Computed values

r²SCAN gives ordered Ba0.5Sr0.5HfO3 (Cmcm) a unit cell dimension a of 8.237 Å, a unit-cell parameter b of 8.285 Å, a unit-cell parameter c of 8.232 Å, a density of 8.015 g/cm3, an average distance from each atom to its closest neighbor of 2.207 Å and a mean separation ⟨d⟩ between hafnium and its 6 closest neighbors of 2.076 Å.

PET-OMAD-S (machine-learned potential) gives CHf2N3Zr2 (I4/mmm) a bulk modulus B of 243 GPa.

GGA-PBE predicts that YB2C2 (P4/mbm) has a DOS within ~0.4 eV of EF of 0.165 states/eV per atom.

r²SCAN gives ordered Al0.25In0.25Ga0.5Sb (P-42m) an atomic volume of 30.5 Å³/atom.

PET-OMat-S (machine-learned potential) predicts that fluorite-type nickel disilicide has an atomic volume of 13.3 Å³/atom. Measurements on it find a volume of 13.17 Å³/atom (diffraction).

GGA-PBEsol gives Cl8MnNa6 (Fm-3m) a magnetic moment of 0.33 Bohr magnetons per atom.

HSE06@PBE gives orthorhombic GeS (Pnma) a calculated Eg of 1.70 eV. As measured, it has a band gap of 1.8 eV (300 K).

GGA-PBEsol gives the (100) surface plane of ordered Hf0.5Ti0.5Ge0.5Si1.5 (C2) (6.5 Å film) a DOS within ~0.2 eV of EF of 0.576 states/eV per atom.

PET-MAD-S 1.6 (machine-learned potential) gives AsNNb2 (Pc) a ΔEf of -0.64 eV/atom.

revPBE+D3(BJ) gives AlGeKO4 (P63) an orientationally averaged effective hole mass (harmonic average) of 2.316 m_e.

MACE-MPA-0 (machine-learned potential) gives SnSiSe4 (P21/c) a Debye temperature derived from elastic moduli of 200.4 K.

SCAN predicts that Zn substituting for Cu (site 2 of 2) in Cu3AsSe4 (I-42m) (16.7% Zn) has a DOS within ~0.4 eV of EF of 0.350 states/eV per atom.

GGA-PBEsol predicts that the (11-20) surface plane of CInNbTi (P-6m2) (6.3 Å film) (remark: doubtful: it includes the strain energy of another functional's geometry) has a γ_surf of 2.43 J m⁻².

PBE+D3(BJ) predicts that Br6GdY (C2) has a ΔEf of -2.13 eV/atom.

GGA-PBE predicts that the (100) surface plane of Ni3Sb (Pmmn) (8.6 Å film) has an electron work function of 4.67 eV.

GGA-PBE gives the (11-20) surface plane of ordered Ga0.2Al0.8P (R3m) (3.9 Å film) a VBM depth below vacuum of 5.95 eV.

GGA-PBEsol predicts that BiNa2O6V (R3) has a ΔEf of -1.69 eV/atom.

LDA gives a B-on-C substitution in 2H-silicon carbide (under +1.5% of biaxial strain in the (0001) plane, 1 in 18) (remark: doubtful) a substitution energy of 2.01 eV.

MACE-MPA-0 (machine-learned potential) gives the (100) surface plane of GaPd2Sb (Pmn21) (7.4 Å film) a γ_surf of 0.87 J m⁻².

GGA-PBEsol predicts that the (100) surface plane of AsCsFe2Si (I4mm) (5.5 Å film) has a calculated Eg of 0.00 eV.

PBE0@PBE gives the (010) surface of Cd2ZnSeTe2 (Imm2) (4.3 Å film) an electron affinity of 2.91 eV.

PBE+D3(BJ) predicts that a neutral Cs vacancy in Cl6Cs2GeHg (Amm2) (30-atom cell) has a DOS within ~0.4 eV of EF of 0.107 states/eV per atom.

LDA predicts that the (11-20) surface plane of InN3Sc2 (P3m1) (6.9 Å film) has an average distance from each atom to its closest neighbor of 2.022 Å, a separation of the film's two opposite outermost atomic planes of 5.216 Å and a separation of the closest pair of atoms of 1.967 Å.

SevenNet-0 (machine-learned potential) predicts that neutral F in an interstitial position in GaInO3 (P63/mmc) (30-atom cell, from the pure elements) has an E_f of -0.33 eV.